Computed values

CsCoS2 (Immm) by GGA-PBEsol -> volume 25.8 Å³/atom
Fe₅Pt₆Pd (Cmmm), spin-unpolarized by GGA-PBEsol -> volume 12.9 Å³/atom
InGa₆P₇ (R3) by r²SCAN -> volume 21.0 Å³/atom
AuSb₃O₆ (P2/m), at 10 gigapascals by GGA-PBEsol -> volume 13.2 Å³/atom
SrIrNiBiSb (P4/nmm) by GGA-PBEsol -> volume 21.5 Å³/atom
YZrFeGe₂ (C2/m) by MACE-MPA-0 (machine-learned potential) -> volume 18.5 Å³/atom
niobium(IV) selenide (NbSe₂) (Fmm2) by SCAN+rVV10 -> volume 22.5 Å³/atom [observed: NbSe2 (P-6m2): volume 22.24 Å³/atom (diffraction)]
VReSe₄ (Cm), at 4 gigapascals by r²SCAN+rVV10 -> volume 18.8 Å³/atom
Mg₂NF (Fd3̄m) by GGA-PBEsol -> volume 11.0 Å³/atom [observed: Mg2NF (I41/amd): volume 11.00 Å³/atom (diffraction)]
RuSe₄ (C2/m), +3% equibiaxial strain in (001) by r²SCAN+rVV10 -> volume 22.1 Å³/atom
Hg₂Zn₃Te₅ (I4̄m2), -3% equibiaxial strain in (001) by rev-vdW-DF2 -> volume 30.8 Å³/atom
Sn₃SiC (Ima2) by r²SCAN -> volume 20.6 Å³/atom
Mg₂Au₃Ag₄ (C2/m), at 20 gigapascals by r²SCAN -> volume 15.2 Å³/atom
C₁₆H₄Cl₄N₄ (P1̄) by r²SCAN+D3(BJ) -> volume 12.5 Å³/atom [observed: volume 12.89 Å³/atom (296 K, diffraction)]
MgVRh₂ (Fm3̄m) by LAK -> volume 14.6 Å³/atom
Na3LiB4C4 (P-6m2) by HSE -> volume 9.1 Å³/atom